According to GGA-PBEsol, TlCu3O2 (P2, monoclinic) (P = 10 GPa) (remark: without LO-TO splitting) has a highest zone-center phonon frequency of 691 cm⁻¹.
At the GGA-PBEsol level, V4GaC2As (P-6m2) (remark: without LO-TO splitting) shows a highest zone-center phonon frequency of 693 cm⁻¹.
At the r²SCAN level, RbLaAu2Br6 (R3) (on the lattice of RbLaIn2Br6) (remark: without LO-TO splitting) shows a highest zone-center phonon frequency of 168 cm⁻¹.
At the MACE-MPA-0 (machine-learned potential) level, Ba2CuNiGe6 (Amm2, orthorhombic) (remark: without LO-TO splitting) shows a highest zone-center phonon frequency of 193 cm⁻¹.
As measured, PtS2 (P-3m1) has a highest zone-centre phonon of 343 cm⁻¹ (film, Raman). At the GFN1-xTB (tight binding) level, 1T-PtS2 (P-3m1) (+3% biaxial strain in the (10-10) plane) (remark: without LO-TO splitting) shows a highest zone-center phonon frequency of 323 cm⁻¹.
According to SevenNet-0 (machine-learned potential), Hf2SnTiO8 (Cmm2, orthorhombic) (remark: without LO-TO splitting) has a highest zone-center phonon frequency of 745 cm⁻¹.
According to r²SCAN, Ir3Ga2Al (P4/mmm, tetragonal) (remark: without LO-TO splitting) has a highest zone-center phonon frequency of 378 cm⁻¹.
According to r²SCAN, GaGeP (P3m1, trigonal) (applied [0001]–[11-20] shear of +4.5%) (remark: without LO-TO splitting) has a highest zone-center phonon frequency of 378 cm⁻¹.
At the r²SCAN level, CoPdAgIn (Pmmm, orthorhombic) (constrained to the PtPdAgIn lattice) (remark: without LO-TO splitting) shows a highest zone-center phonon frequency of 184 cm⁻¹.
In experiments on WSi2 (I4/mmm), the highest zone-centre phonon is 450 cm⁻¹ (film, Raman scattering). At the N12 level, hexagonal WSi2 (P6222) (+0.8% uniaxial strain along [11-20]) (remark: without LO-TO splitting) shows a highest zone-center phonon frequency of 418 cm⁻¹.
At the HSE level, W3Hg (Pm-3n) (remark: without LO-TO splitting) shows a highest zone-center phonon frequency of 187 cm⁻¹.
According to WC, HfNi2Si2 (I4/mmm, tetragonal) (P = 10 GPa) (remark: without LO-TO splitting) has a highest zone-center phonon frequency of 574 cm⁻¹.
According to WC, CsRb2TlCl6 (R3, rhombohedral) (remark: without LO-TO splitting) has a highest zone-center phonon frequency of 248 cm⁻¹.
According to PET-OMat-S (machine-learned potential), Cs4PI (R-3m, rhombohedral) (remark: without LO-TO splitting) has a highest zone-center phonon frequency of 161 cm⁻¹.
According to GGA-PBEsol, Mg2CoSn (P63/mmc) (+2% uniaxial strain along [11-20]) (remark: without LO-TO splitting) has a highest zone-center phonon frequency of 287 cm⁻¹.
According to r²SCAN, Ta3ZrW2 (P4/mmm, tetragonal) (constrained to the Ta3NbW2 lattice) (remark: without LO-TO splitting) has a highest zone-center phonon frequency of 202 cm⁻¹.